Relaxed structures from a DFT study of vanadium (V, which isn't a vacancy) on Y's site in Y3Al5O12 (Ia-3d)

They can include metastable forms and reference structures, such as a clean host or a free molecule. Learned potentials proposed many of the starting structures, and made any amorphous part.

A periodic cell (Al20O48VY11, charge -2, net moment 4 μB), relaxed in HSE06:
80
Lattice="6.0052 6.0052 -6.0052 6.0052 6.0052 6.0052 6.0052 -6.0052 -6.0052" pbc="T T T"
O 11.543 0.589 -10.284
Al 10.555 -0.038 -8.982
O 13.268 2.458 -8.585
O 9.383 1.191 -8.413
Al 12.017 2.998 -7.493
O 8.416 3.332 -7.228
O 7.812 -0.369 -6.619
O 6.583 -4.245 -6.438
O 11.398 1.789 -6.367
O 12.604 4.212 -6.349
Al 9.031 -1.498 -6.016
Al 6.012 -0.025 -6.002
Y 9.021 1.484 -6.004
Al 9.002 4.477 -6.014
Y 15.014 4.495 -5.994
O 6.608 1.771 -5.668
O 7.751 5.569 -5.475
O 10.23 -0.366 -5.391
O 13.805 6.351 -5.389
O 8.432 -2.583 -4.776
O 14.412 2.651 -4.787
O 9.62 3.351 -4.806
Y 6.061 -3.076 -4.505
Al 5.999 2.964 -4.51
Y 11.999 2.989 -4.502
O 6.384 -0.597 -4.213
O 12.349 0.609 -4.189
O 11.636 5.397 -4.208
O 8.669 1.172 -3.626
O 15.377 4.775 -3.586
O 9.475 7.267 -3.605
V 7.506 6.515 -3.525
O 4.77 2.379 -3.376
O 7.22 3.423 -3.382
O 13.22 8.378 -3.361
Al 3.021 -3.019 -3.019
Y 4.504 -0.015 -3.002
Al 7.518 -0.009 -3
Y 10.508 -0.006 -3.01
Al 2.997 2.986 -2.991
Al 8.982 3.023 -3.001
Al 10.465 5.966 -2.979
Y 13.512 5.991 -3.002
Al 9.029 9.008 -2.989
O 10.791 2.374 -2.651
O 4.809 -2.419 -2.637
O 13.207 3.602 -2.647
O 8.655 -1.215 -2.372
O 2.624 1.197 -2.419
O 9.433 4.72 -2.346
O 6.37 0.563 -1.791
O 11.647 6.574 -1.786
O 5.582 5.335 -1.732
Al 11.988 3 -1.519
Y 6.02 3.063 -1.526
Y 12.01 8.982 -1.505
O 8.391 2.6 -1.206
O 3.571 3.338 -1.205
O 9.635 8.636 -1.189
O 4.2 -0.379 -0.597
O 10.202 0.348 -0.623
O 7.795 6.371 -0.435
O 11.442 4.194 -0.349
Y 8.994 4.516 -0.074
Al 5.987 0.003 0.003
Al 9.006 1.492 0.01
Al 6.032 5.99 -0.034
Al 9.015 7.499 0.024
Al 11.99 11.983 -0.014
Y 2.948 1.488 0.061
O 5.42 1.786 0.347
O 6.624 4.194 0.389
O 11.384 10.183 0.358
O 10.244 6.365 0.61
O 9.594 2.643 1.203
Al 6.008 2.978 1.497
O 8.643 4.78 2.426
O 4.813 3.612 2.642
Al 7.496 5.989 2.999
O 6.358 5.361 4.203

A periodic cell (Al20O48VY11, charge -2, net moment 2 μB), relaxed in HSE06:
80
Lattice="6.0052 6.0052 -6.0052 6.0052 6.0052 6.0052 6.0052 -6.0052 -6.0052" pbc="T T T"
O 11.7 0.664 -10.197
Al 10.583 -0.001 -9.013
O 13.225 2.569 -8.638
O 9.412 1.206 -8.425
Al 12.002 3.039 -7.506
O 8.416 3.377 -7.222
O 7.791 -0.387 -6.613
O 6.634 -4.206 -6.369
O 11.421 1.786 -6.415
O 12.586 4.237 -6.358
Al 9.016 -1.511 -6.028
Y 9.025 1.494 -6.008
Al 8.998 4.504 -5.997
Y 15.028 4.511 -6.006
Al 6.028 6.003 -5.961
Al 12.002 6.01 -5.996
O 6.577 1.765 -5.655
O 10.249 -0.395 -5.459
O 7.792 5.621 -5.393
O 13.798 6.383 -5.401
O 8.412 -2.623 -4.805
O 14.42 2.631 -4.798
O 9.611 3.379 -4.792
Y 6.02 -3.027 -4.482
Al 5.994 2.967 -4.511
Y 11.991 2.984 -4.506
O 6.364 -0.594 -4.215
O 12.404 0.587 -4.237
O 11.604 5.428 -4.211
O 8.653 1.186 -3.62
O 15.414 4.798 -3.595
O 9.306 7.214 -3.606
O 4.771 2.381 -3.376
O 7.216 3.435 -3.378
O 13.23 8.409 -3.386
Al 3.006 -3.004 -3.004
Al 8.988 -2.996 -2.996
Y 4.5 -0.001 -3.004
Al 7.509 -0.002 -3.004
Y 10.521 0.006 -3.017
Al 8.983 2.996 -3.015
V 7.591 6.012 -2.983
Al 10.443 6.003 -3.005
Y 13.513 6.009 -2.998
O 4.773 -2.381 -2.636
O 10.79 2.419 -2.609
O 13.227 3.6 -2.629
O 8.66 -1.186 -2.389
O 2.635 1.207 -2.405
O 9.305 4.794 -2.399
O 6.364 0.591 -1.793
O 5.699 5.342 -1.825
O 11.601 6.58 -1.797
Y 6.02 3.023 -1.528
Al 12.017 3.005 -1.493
Y 12.008 9.014 -1.507
O 8.409 2.619 -1.205
O 3.603 3.346 -1.219
O 9.615 8.638 -1.216
O 4.2 -0.357 -0.602
O 10.245 0.386 -0.555
O 7.794 6.392 -0.63
O 11.404 4.21 -0.36
Al 6.028 6.006 -0.054
Y 2.982 1.49 0.039
Al 9.015 1.506 0.017
Y 8.987 4.511 -0.044
Al 12.002 5.998 -0.011
Al 9 7.508 -0.015
O 5.4 1.793 0.356
O 6.636 4.206 0.356
O 11.417 10.221 0.396
O 10.202 6.361 0.597
O 9.609 2.656 1.211
Al 6.012 3.001 1.486
O 8.642 4.795 2.397
O 4.789 3.585 2.607
Al 7.509 6.003 2.999
Al 9.007 9.007 2.998
O 6.39 5.415 4.223

A periodic cell (Al20O48VY11, charge +2), relaxed in DD-RSH-CAM with forces of up to 0.14 eV/Å left:
80
Lattice="6.0052 6.0052 -6.0052 6.0052 6.0052 6.0052 6.0052 -6.0052 -6.0052" pbc="T T T"
O 12.179 0.57 -9.791
Al 9.061 2.948 -9.006
Al 10.665 -0.027 -8.943
O 9.473 1.162 -8.434
O 13.289 2.304 -8.437
Al 11.96 3.013 -7.417
O 8.481 3.301 -7.243
O 7.784 -0.377 -6.626
O 6.545 -4.232 -6.358
O 11.368 1.792 -6.314
O 12.598 4.212 -6.325
Al 8.984 -1.528 -6.027
Y 9.002 1.477 -6.027
Al 9.036 4.47 -6.04
Y 15.061 4.518 -5.955
Al 12.004 5.997 -6.002
Al 11.966 -0.006 -5.934
O 6.552 1.748 -5.694
O 7.824 5.63 -5.685
O 10.23 -0.414 -5.458
O 13.823 6.355 -5.406
O 8.381 -2.631 -4.779
O 14.448 2.667 -4.779
O 9.558 3.357 -4.766
Y 6.058 -2.952 -4.521
Al 6.001 2.949 -4.521
Y 11.983 3.035 -4.471
O 6.353 -0.62 -4.232
O 12.396 0.574 -4.231
O 11.536 5.429 -4.184
O 8.688 1.077 -3.652
O 15.505 4.81 -3.565
O 9.123 7.261 -3.514
O 4.779 2.37 -3.379
O 7.218 3.3 -3.362
O 13.255 8.374 -3.366
Y 10.522 -0.073 -3.056
Al 8.912 2.789 -3.082
Al 7.498 -0.052 -3.02
Y 4.514 0 -2.988
Al 3.032 2.99 -2.995
Y 13.521 5.98 -3.011
Al 10.374 6.077 -3.024
O 4.87 -2.445 -2.654
O 10.744 2.463 -2.649
O 13.221 3.587 -2.639
V 7.512 6.472 -2.518
O 8.642 -1.248 -2.409
O 2.629 1.187 -2.409
O 8.839 5.245 -2.425
O 6.403 0.577 -1.8
O 11.564 6.566 -1.826
O 5.922 5.504 -1.749
Y 6.062 2.938 -1.526
Al 11.986 2.991 -1.511
Y 12.04 8.978 -1.513
O 8.493 2.637 -1.217
O 3.609 3.362 -1.219
O 9.67 8.681 -1.196
O 7.746 6.562 -0.676
O 4.253 -0.392 -0.616
O 10.295 0.339 -0.513
O 11.376 4.205 -0.389
Y 2.968 1.465 -0.042
Al 9.052 1.479 0.004
Al 11.976 5.989 -0.041
Al 9.078 7.579 0.027
Y 8.975 4.472 0.074
O 5.423 1.771 0.374
O 6.651 4.214 0.375
O 11.483 10.227 0.373
O 10.163 6.337 0.573
O 9.659 2.6 1.22
Al 6.051 2.971 1.489
O 8.679 4.761 2.4
O 4.807 3.546 2.602
Al 3.07 3.06 3.007
Al 7.535 5.974 2.974
O 6.347 5.346 4.108
Al 6.124 5.913 5.834

A periodic cell (Al20O48VY11, charge +1, net moment 1 μB), relaxed in DD-RSH-CAM with forces of up to 0.12 eV/Å left:
80
Lattice="6.0052 6.0052 -6.0052 6.0052 6.0052 6.0052 6.0052 -6.0052 -6.0052" pbc="T T T"
O 11.993 0.56 -10.026
Al 10.617 -0.006 -9.017
Al 9.035 2.967 -9.02
O 9.435 1.174 -8.452
O 13.221 2.297 -8.528
Al 11.97 2.998 -7.46
O 8.454 3.31 -7.247
O 7.786 -0.384 -6.612
O 6.573 -4.211 -6.375
O 12.592 4.205 -6.354
O 11.391 1.785 -6.337
Al 9.032 4.475 -6.055
Al 8.995 -1.528 -6.019
Al 11.988 0.003 -5.982
Y 8.993 1.481 -6.002
Y 15.042 4.51 -5.976
Al 6.093 5.956 -6.032
Al 11.997 5.994 -6.01
O 6.56 1.756 -5.693
O 7.828 5.625 -5.632
O 10.227 -0.398 -5.463
O 13.8 6.352 -5.409
O 8.406 -2.667 -4.786
O 14.432 2.646 -4.8
O 9.574 3.367 -4.797
Y 6.036 -2.993 -4.518
Al 5.983 2.949 -4.527
Y 11.982 3.026 -4.491
O 6.363 -0.609 -4.229
O 12.385 0.572 -4.235
O 11.563 5.413 -4.199
O 8.677 1.155 -3.622
O 15.458 4.803 -3.592
O 9.128 7.161 -3.454
O 4.767 2.368 -3.382
O 7.187 3.374 -3.379
O 13.233 8.395 -3.382
Al 9.031 -2.978 -2.992
Y 4.504 -0.009 -3.009
Al 7.504 -0.012 -3.023
Y 10.51 -0.018 -3.019
Al 3.016 2.993 -3.011
Al 8.924 2.979 -3.043
Al 10.398 5.977 -2.995
Y 13.511 5.993 -3.011
O 4.836 -2.433 -2.657
O 13.223 3.593 -2.65
V 7.502 6.373 -2.654
O 10.759 2.477 -2.644
O 8.635 -1.232 -2.424
O 2.621 1.194 -2.413
O 9.043 4.958 -2.423
O 6.386 0.585 -1.804
O 5.872 5.528 -1.834
O 11.584 6.556 -1.824
Y 6.047 2.944 -1.539
Al 11.998 3.005 -1.512
Y 12.026 9.004 -1.517
O 8.438 2.621 -1.201
O 3.604 3.364 -1.227
O 9.629 8.673 -1.213
O 7.801 6.478 -0.715
O 4.241 -0.384 -0.631
O 10.263 0.352 -0.511
O 11.389 4.207 -0.38
Y 2.963 1.46 -0.063
Al 9.022 1.485 0.011
Y 8.978 4.485 0.001
Al 11.984 5.99 -0.032
Al 9.047 7.546 -0.004
O 6.612 4.216 0.343
O 5.4 1.772 0.366
O 11.448 10.212 0.369
O 10.179 6.346 0.573
O 9.636 2.618 1.21
Al 6.02 2.983 1.479
O 8.653 4.773 2.398
O 4.786 3.537 2.609
Al 7.51 5.978 2.991
O 6.337 5.382 4.159

A periodic cell (Al20O48VY11, net moment 2 μB), relaxed in DD-RSH-CAM:
80
Lattice="6.0052 6.0052 -6.0052 6.0052 6.0052 6.0052 6.0052 -6.0052 -6.0052" pbc="T T T"
O 11.842 0.605 -10.127
Al 10.598 -0.009 -9.023
Al 9.027 2.977 -9.018
O 13.228 2.34 -8.573
O 9.415 1.178 -8.444
Al 11.994 2.994 -7.484
O 8.44 3.32 -7.237
O 7.79 -0.379 -6.611
O 6.588 -4.212 -6.383
O 11.404 1.785 -6.355
O 12.597 4.203 -6.36
Al 8.996 -1.524 -6.017
Y 9.005 1.481 -6.006
Al 9.021 4.481 -6.038
Y 15.035 4.501 -5.991
Al 6.064 5.977 -5.99
O 6.573 1.766 -5.682
O 7.814 5.62 -5.571
O 10.226 -0.394 -5.454
O 13.802 6.35 -5.409
O 8.402 -2.651 -4.788
O 14.427 2.642 -4.8
O 9.591 3.359 -4.803
Y 6.025 -3.026 -4.509
Al 5.993 2.964 -4.522
Y 11.99 3.011 -4.499
O 6.365 -0.596 -4.225
O 12.379 0.577 -4.226
O 11.595 5.411 -4.207
O 8.672 1.171 -3.615
O 15.429 4.796 -3.592
O 9.219 7.174 -3.547
O 4.775 2.383 -3.38
O 7.2 3.431 -3.383
O 13.229 8.396 -3.377
Y 4.503 -0.007 -3.005
Al 7.508 -0.009 -3.018
Y 10.511 -0.014 -3.011
Al 3.01 2.99 -3.004
Al 8.95 3.014 -3.025
Al 10.421 5.985 -3.006
Y 13.513 5.993 -3.009
Al 9.01 8.999 -2.998
O 13.222 3.595 -2.652
V 7.507 6.284 -2.72
O 4.82 -2.429 -2.65
O 10.776 2.458 -2.641
O 8.64 -1.227 -2.419
O 2.627 1.196 -2.419
O 9.178 4.88 -2.393
O 6.381 0.577 -1.802
O 5.796 5.456 -1.83
O 11.604 6.564 -1.82
Y 6.032 2.994 -1.536
Al 12.008 3.004 -1.51
Y 12.014 9.002 -1.517
O 8.427 2.619 -1.204
O 3.595 3.357 -1.218
O 9.616 8.653 -1.212
O 7.791 6.436 -0.658
O 4.233 -0.383 -0.614
O 10.243 0.355 -0.538
O 11.404 4.203 -0.372
Al 5.998 -0.007 -0.008
Y 2.975 1.463 -0.004
Al 9.012 1.487 0.008
Y 8.99 4.496 -0.018
Al 6.004 6.005 -0.005
Al 11.991 5.99 -0.021
Al 9.025 7.525 -0.004
O 5.414 1.779 0.359
O 6.612 4.213 0.355
O 11.429 10.205 0.362
O 10.194 6.354 0.579
O 9.615 2.625 1.206
Al 6.018 2.986 1.483
O 8.648 4.778 2.411
O 4.789 3.549 2.614
Al 7.506 5.984 2.998
O 6.343 5.388 4.179

A periodic cell (Al20O48VY11, charge -1, net moment 3 μB), relaxed in DD-RSH-CAM:
80
Lattice="6.0052 6.0052 -6.0052 6.0052 6.0052 6.0052 6.0052 -6.0052 -6.0052" pbc="T T T"
O 11.689 0.618 -10.244
Al 10.585 -0.005 -9.032
O 13.21 2.453 -8.61
O 9.398 1.188 -8.446
Al 11.991 3.017 -7.494
O 8.431 3.322 -7.235
O 7.8 -0.379 -6.609
O 6.599 -4.21 -6.396
O 11.411 1.795 -6.365
O 12.596 4.21 -6.354
Al 9.006 -1.522 -6.017
Y 9.011 1.482 -6.011
Al 9.012 4.484 -6.04
Y 15.03 4.502 -5.998
Al 6.038 5.986 -5.988
O 6.583 1.768 -5.68
O 7.801 5.623 -5.593
O 10.223 -0.387 -5.439
O 13.806 6.352 -5.406
O 8.408 -2.647 -4.799
O 14.428 2.649 -4.792
O 9.6 3.357 -4.816
Y 6.009 -3.059 -4.506
Al 6.002 2.963 -4.518
Y 11.994 3.004 -4.501
O 6.371 -0.59 -4.219
O 12.367 0.585 -4.217
O 11.616 5.415 -4.21
O 8.674 1.17 -3.619
O 15.409 4.793 -3.588
O 9.311 7.206 -3.573
O 4.776 2.39 -3.38
O 7.213 3.409 -3.379
O 13.219 8.399 -3.376
Y 4.503 -0.009 -3.006
Al 7.514 -0.009 -3.014
Y 10.509 -0.011 -3.008
Al 3.009 2.995 -3.001
Al 8.976 3.014 -3.016
Al 10.435 5.976 -3.003
Y 13.512 5.994 -3.008
Al 9.002 8.993 -3.004
Al 15.019 8.989 -3.017
O 13.218 3.597 -2.65
V 7.507 6.306 -2.697
O 4.792 -2.419 -2.646
O 10.798 2.413 -2.647
O 8.652 -1.219 -2.413
O 2.63 1.198 -2.43
O 9.33 4.764 -2.38
O 6.378 0.567 -1.8
O 5.702 5.43 -1.796
O 11.621 6.562 -1.81
Y 6.03 3.023 -1.538
Al 12.008 3.002 -1.511
Y 12.008 8.998 -1.515
O 8.416 2.607 -1.203
O 3.587 3.347 -1.215
O 9.608 8.642 -1.202
O 4.233 -0.383 -0.607
O 10.222 0.351 -0.584
O 7.809 6.398 -0.545
O 11.425 4.198 -0.36
Y 9.005 4.497 -0.05
Al 6 -0.004 -0.003
Y 2.979 1.459 0.025
Al 9.011 1.486 0.005
Al 6.011 5.999 -0.01
Al 12.005 5.986 -0.013
Al 9.028 7.514 0.02
O 5.421 1.782 0.35
O 6.606 4.203 0.36
O 11.419 10.192 0.359
O 10.222 6.357 0.589
O 9.594 2.638 1.2
Al 6.008 2.985 1.485
O 8.642 4.782 2.417
O 4.791 3.564 2.621
Al 7.501 5.989 2.999
O 6.34 5.383 4.178

A periodic cell (Al20O48VY11, charge -2), relaxed in DD-RSH-CAM:
80
Lattice="6.0052 6.0052 -6.0052 6.0052 6.0052 6.0052 6.0052 -6.0052 -6.0052" pbc="T T T"
O 11.573 0.599 -10.282
Al 10.559 -0.02 -9.002
O 13.267 2.453 -8.59
O 9.383 1.19 -8.427
Al 12.021 2.993 -7.5
O 8.43 3.335 -7.221
O 7.809 -0.369 -6.608
O 6.587 -4.244 -6.436
O 11.412 1.792 -6.367
O 12.588 4.206 -6.351
Al 9.022 -1.506 -6.019
Al 6.006 -0.03 -6
Y 9.021 1.486 -6.007
Al 8.997 4.484 -6.008
Y 15.02 4.498 -6.001
Al 6 5.98 -6.001
O 6.59 1.775 -5.675
O 7.752 5.574 -5.464
O 10.231 -0.37 -5.436
O 13.81 6.35 -5.408
O 8.429 -2.583 -4.777
O 14.427 2.658 -4.793
O 9.607 3.351 -4.807
Y 6.092 -3.144 -4.487
Al 6.001 2.968 -4.516
Y 11.999 2.989 -4.502
O 6.377 -0.566 -4.211
O 12.348 0.592 -4.19
O 11.635 5.412 -4.207
O 8.674 1.171 -3.612
O 15.382 4.786 -3.573
O 9.444 7.265 -3.612
O 4.78 2.399 -3.376
O 7.221 3.432 -3.392
O 13.215 8.397 -3.361
V 7.505 6.309 -3.309
Al 3.02 -3.018 -3.021
Y 4.503 -0.018 -2.999
Al 7.516 -0.01 -3.004
Y 10.511 -0.01 -3.006
Al 3.002 2.983 -2.987
Al 8.981 3.03 -3.009
Al 10.46 5.985 -2.997
Y 13.512 5.994 -3.004
Al 9.015 8.992 -2.99
O 4.81 -2.441 -2.642
O 10.791 2.416 -2.647
O 13.21 3.592 -2.648
O 2.631 1.196 -2.45
O 8.656 -1.212 -2.389
O 9.371 4.775 -2.384
O 6.371 0.553 -1.792
O 5.645 5.373 -1.79
O 11.642 6.561 -1.797
Al 11.998 3.002 -1.51
Y 6.016 3.057 -1.532
Y 12.005 8.992 -1.509
O 8.413 2.613 -1.213
O 3.566 3.334 -1.2
O 9.624 8.638 -1.192
O 4.197 -0.374 -0.575
O 10.206 0.352 -0.609
O 7.793 6.383 -0.455
O 11.447 4.188 -0.346
Y 8.997 4.52 -0.071
Al 5.988 0.004 0.002
Al 9.006 1.494 0.002
Al 6.033 5.999 -0.044
Al 9.012 7.505 0.018
Y 2.917 1.471 0.129
O 5.449 1.79 0.348
O 6.603 4.201 0.373
O 11.397 10.186 0.358
O 10.232 6.364 0.589
O 9.563 2.642 1.199
Al 6.009 2.988 1.494
O 8.642 4.78 2.437
O 4.809 3.6 2.637
Al 7.498 5.992 3
O 6.359 5.379 4.203

A periodic cell (Al20O48VY11, charge -2, net moment 4 μB), relaxed in DD-RSH-CAM:
80
Lattice="6.0052 6.0052 -6.0052 6.0052 6.0052 6.0052 6.0052 -6.0052 -6.0052" pbc="T T T"
O 11.547 0.571 -10.276
Al 10.548 -0.037 -8.983
O 13.264 2.47 -8.587
O 9.38 1.19 -8.426
Al 12.017 3.001 -7.497
O 8.431 3.331 -7.225
O 7.816 -0.365 -6.606
O 6.564 -4.243 -6.442
O 11.414 1.793 -6.368
O 12.588 4.209 -6.347
Al 9.032 -1.494 -6.015
Al 6.014 -0.025 -6.003
Y 9.021 1.486 -6.005
Al 9.002 4.48 -6.017
Y 15.016 4.494 -5.996
O 6.593 1.773 -5.671
O 7.755 5.571 -5.487
O 10.228 -0.362 -5.406
O 13.808 6.348 -5.403
O 8.45 -2.579 -4.778
O 14.426 2.655 -4.789
O 9.604 3.352 -4.809
Y 6.071 -3.08 -4.509
Al 5.999 2.96 -4.51
Y 11.998 2.988 -4.502
O 6.382 -0.581 -4.213
O 12.347 0.595 -4.183
O 11.639 5.41 -4.206
O 8.673 1.165 -3.612
O 15.372 4.777 -3.572
O 9.472 7.26 -3.588
V 7.506 6.511 -3.522
O 4.771 2.395 -3.372
O 7.217 3.398 -3.379
O 13.216 8.392 -3.36
Al 3.021 -3.018 -3.02
Y 4.503 -0.015 -3.002
Al 7.517 -0.012 -3
Y 10.51 -0.009 -3.008
Al 2.994 2.986 -2.992
Al 8.982 3.02 -3.002
Al 10.471 5.966 -2.979
Y 13.513 5.993 -3.004
Al 9.029 9.007 -2.989
O 10.792 2.389 -2.654
O 13.203 3.59 -2.651
O 4.811 -2.434 -2.643
O 8.657 -1.214 -2.385
O 2.625 1.197 -2.435
O 9.435 4.721 -2.361
O 6.368 0.546 -1.794
O 11.652 6.56 -1.788
O 5.579 5.35 -1.733
Al 11.988 2.999 -1.522
Y 6.017 3.065 -1.526
Y 12.009 8.986 -1.505
O 8.406 2.604 -1.204
O 3.555 3.34 -1.203
O 9.62 8.636 -1.187
O 4.198 -0.374 -0.583
O 10.199 0.346 -0.606
O 11.458 4.192 -0.351
O 7.797 6.369 -0.41
Y 8.997 4.515 -0.076
Al 5.988 0.003 0.002
Al 9.004 1.493 0.01
Al 6.032 5.991 -0.032
Al 9.015 7.499 0.029
Al 11.99 11.983 -0.013
Y 2.939 1.492 0.064
O 5.437 1.788 0.345
O 6.609 4.192 0.384
O 11.399 10.18 0.359
O 10.243 6.362 0.594
O 9.576 2.644 1.202
Al 6.01 2.979 1.496
O 8.645 4.782 2.443
O 4.815 3.595 2.643
Al 7.497 5.989 3.001
O 6.356 5.374 4.203

A periodic cell (Al20O48VY11, charge -2, net moment 2 μB), relaxed in DD-RSH-CAM with forces of up to 0.11 eV/Å left:
80
Lattice="6.0052 6.0052 -6.0052 6.0052 6.0052 6.0052 6.0052 -6.0052 -6.0052" pbc="T T T"
O 11.702 0.647 -10.198
Al 10.581 -0.004 -9.017
Al 9.019 2.987 -9
O 13.237 2.589 -8.646
O 9.405 1.196 -8.454
Al 12.019 3.042 -7.51
O 8.428 3.351 -7.214
O 7.805 -0.368 -6.598
O 11.445 1.77 -6.455
O 6.612 -4.197 -6.372
O 12.573 4.224 -6.341
Al 9.012 -1.516 -6.04
Al 8.984 4.505 -6.011
Y 15.015 4.51 -6.015
Al 6.016 6.011 -5.976
Al 11.992 6 -5.987
Y 9.106 1.494 -5.93
O 6.55 1.78 -5.668
O 10.265 -0.437 -5.475
O 7.779 5.633 -5.458
O 13.798 6.371 -5.407
O 8.428 -2.627 -4.813
O 14.45 2.643 -4.804
O 9.584 3.424 -4.778
Y 6.021 -3.029 -4.485
Y 11.92 2.91 -4.508
Al 5.992 2.972 -4.514
O 12.445 0.566 -4.252
O 6.365 -0.577 -4.206
O 11.615 5.457 -4.202
O 8.605 1.209 -3.593
O 15.404 4.796 -3.587
O 9.303 7.208 -3.594
O 4.779 2.392 -3.373
O 7.204 3.454 -3.378
O 13.224 8.413 -3.367
Y 10.52 0.086 -3.102
Al 9.002 -2.989 -3.004
Y 4.499 -0.002 -3.001
Al 7.505 -0.006 -2.99
Al 8.969 3.016 -3.004
V 7.585 6.02 -2.95
Al 10.449 6.007 -3.003
Y 13.515 5.993 -2.991
O 4.786 -2.401 -2.637
O 10.771 2.445 -2.572
O 13.215 3.588 -2.647
O 8.681 -1.174 -2.408
O 2.634 1.196 -2.423
O 9.308 4.806 -2.392
O 6.356 0.562 -1.784
O 5.699 5.348 -1.826
O 11.618 6.575 -1.799
Y 6.013 3.02 -1.526
Al 12.019 3.02 -1.491
Y 12.014 9.023 -1.506
O 8.405 2.626 -1.196
O 3.575 3.337 -1.228
O 9.613 8.651 -1.211
O 4.195 -0.362 -0.589
O 7.807 6.391 -0.615
O 10.23 0.377 -0.528
O 11.431 4.22 -0.35
Al 6.043 5.995 -0.06
Y 2.981 1.485 0.033
Al 9.008 1.505 0.017
Y 8.994 4.514 -0.035
Al 12.012 6.009 -0.004
Al 9.008 7.513 -0.011
O 5.414 1.797 0.353
O 6.635 4.196 0.357
O 11.42 10.215 0.375
O 10.203 6.36 0.587
O 9.593 2.657 1.206
Al 6.015 2.995 1.489
O 8.651 4.782 2.429
O 4.8 3.555 2.621
Al 7.511 5.986 3.004
Al 9.001 8.996 2.989
O 6.358 5.419 4.201
